Calculated properties

| compound | space group | functional | remark | computed band gap [eV] | experiment |
|---|---|---|---|---|---|
| MnTi2SbO8 | Cmmm | HSE06 | - | 2.62 | - |
| FeNi5Cu2 | I4/mmm | HSE06 | - | 0.00 | - |
| CeRu4As12 | Im-3 | HSE06 | - | 0.00 | optical gap 0.1 eV (filled skutterudite, optical) |
| La2GaAlO6 | C2/m | GW (G₀W₀@r²SCAN) | - | 5.96 | - |
| C9H9N5O3 | Cc | HSE06 | - | 3.61 | - |
| AgCuAl2O4 | P-6m2 | HSE06 | - | 2.34 | - |
| Ni5GaSb | P4/mmm | r2SCAN | - | 0.00 | - |
| C7H14CuN4S2 | P21 | r²SCAN+rVV10 | - | 1.48 | - |
| La2(SeO4)3 | C2/c | r2SCAN | - | 4.81 | - |
| Y2Pd3Zn | P63/mmc | r2SCAN | - | 0.00 | - |
| Ru2CrSi | P4/mmm | HSE06 | - | 0.00 | - |
| Na2N2F | R-3m | HSE06 | - | 0.00 | - |
| NdCuMgSe3 | P21/m | HSE06 | 4f levels left out | 1.44 | - |
| Magnéli phase W10O29 | - | HSE06 | - | 0.00 | - |
| Rb2InP | Amm2 | HSE06 | - | 0.69 | - |
| Mg4ZnSe5 | R3m | HSE06 | - | 3.05 | - |
| C24H14F12N4O8Rh2 | P-1 | r²SCAN+rVV10 | - | 0.64 | - |
| Al2Sn(BO3)2F2 | I41/amd | HSE06 | - | 5.33 | - |
| SrCrO(AsO4) | C2/c | HSE06 | - | 3.25 | - |
| C5H5NO5S | P212121 | HSE06 | - | 6.25 | - |
| MgSnSb | Cm | HSE06 | - | 0.00 | - |
| FeRuSi2 | Pmma | r2SCAN | - | 0.00 | - |
| NaCa4(BO3)3 | Ama2 | HSE06 | - | 5.91 | - |
| BaPb2HgF8 | Pmmm | HSE06 | - | 4.02 | - |
| KCeCuTe3 | Cmcm | HSE06 | - | 1.16 | - |
| Ni2RuCu | P4/mmm | r2SCAN | - | 0.00 | - |
| Hg3Te2Br2 | I213 | HSE06 | - | 2.55 | band gap 2.5 eV |
| La5Mg2Mn3O15 | P-1 | HSE06 | - | 1.30 | - |
| Sr2Ir2CuSi3 | Amm2 | r2SCAN | - | 0.00 | - |
| TmOI | P4/nmm | HSE06 | 4f levels left out | 4.27 | - |
| Na3BiSc2Se6 | C2/m | HSE06 | - | 2.80 | - |
| YAt2Br | C2/m | HSE06 | - | 3.10 | - |